First-principles data

RbCu2P (space group R-3m)
functional: DFT-HSE06
net magnetic moment: 0.00 μB/atom

YbZrOs4 (space group P-3m1)
functional: DFT-r2SCAN
bulk modulus: 248 GPa

In(OH)2F·H2O (space group P2_1)
functional: r2SCAN+rVV10
density: 4.10 g/cm³
energy above competing phases: -4 meV/atom
cohesive energy: 3.90 eV/atom

PtS2 (space group Pbca)
functional: r2SCAN+D4
volume: 20.2 Å³/atom
measured: PtS2 (P-3m1): volume = 18.26 Å³/atom (diffraction)